1. GeZrO$_4$ (space group P-4m2): DFT (LDA) computed lowest direct bandgap 0.882 eV
2. CuCl, sheet: DFT-PBE valence band maximum below the vacuum level 5.42 eV
3. Mn$_3$Se$_2$ (space group P4mm): WC density of states N(E) averaged over approximately E$_F$ ± 0.2 eV 0.917 states/eV per atom, near-E$_F$ spin polarization -19.87 %, maximum site-projected spin moment 3.170 μ_B
4. YGaIn$_2$N$_4$ (space group Pm), under 1.5 GPa: DFT (r2SCAN) electron band mass 0.14 m₀
5. Hg$_4$CI$_4$ (space group I4/mmm): SevenNet-l3i5 (machine-learned potential) (remark: without LO-TO splitting) top zone-centre optical mode 429 cm^-1
6. Zr3Si3N8 (space group R3), on the lattice of Zr3Ge3N8: HSE06@PBE computed band-gap energy 3.01 eV
7. Bi$_3$SbS$_3$Te$_3$, sheet: PBE+D3 computed band-gap energy 0.85 eV
8. Hf$_2$PbCaO$_6$ (space group P4/mmm), constrained to the CaPbTi$_2$O$_6$ lattice: DFT-PBE computed band-gap energy 3.15 eV
9. Ni$_2$PdPt (space group C2/m): SevenNet-l3i5 (machine-learned potential) wavenumber of the lowest-lying optical phonon at the Brillouin zone centre (negative if imaginary) 96.12 cm^-1
10. L11 PtCo, nonmagnetic calculation: DFT-PBE V/N 13.2 A^3/atom [experiment: PtCo (P4/mmm): volume 13.34 Å³/atom (diffraction)]
11. ZnMn (space group Pm-3m): BLYP net magnetization 1.50 μ_B/atom
12. CuSn$_5$O$_6$ (space group Pmm2): optB88-vdW (remark: doubtful: it includes the strain energy of another functional's geometry) E$_{form}$ -1.28 eV per atom
13. SiGe (space group Cm), [100] axis strained by +3%, remaining dimensions unchanged: GLLB-SC computed lowest direct bandgap 0.565 eV
14. LiNaAsPN$_4$ (space group I-4), +0.75% axial strain in the [001] direction: DFT-PBEsol computed lowest direct bandgap 4.331 eV
15. ZnHgSe$_2$ (space group P3m1), biaxially strained by +0.8% in the (0001) plane: SevenNet-0 (machine-learned potential) E$_{strained}$ − E$_{unstrained}$ 0.838 meV atom⁻¹, mean in-plane stress σ$_∥$ (positive = tensile) 0.616 GPa
16. Pt3Al4 (space group C2/m): DFT-PBEsol V/N 17.0 A^3/atom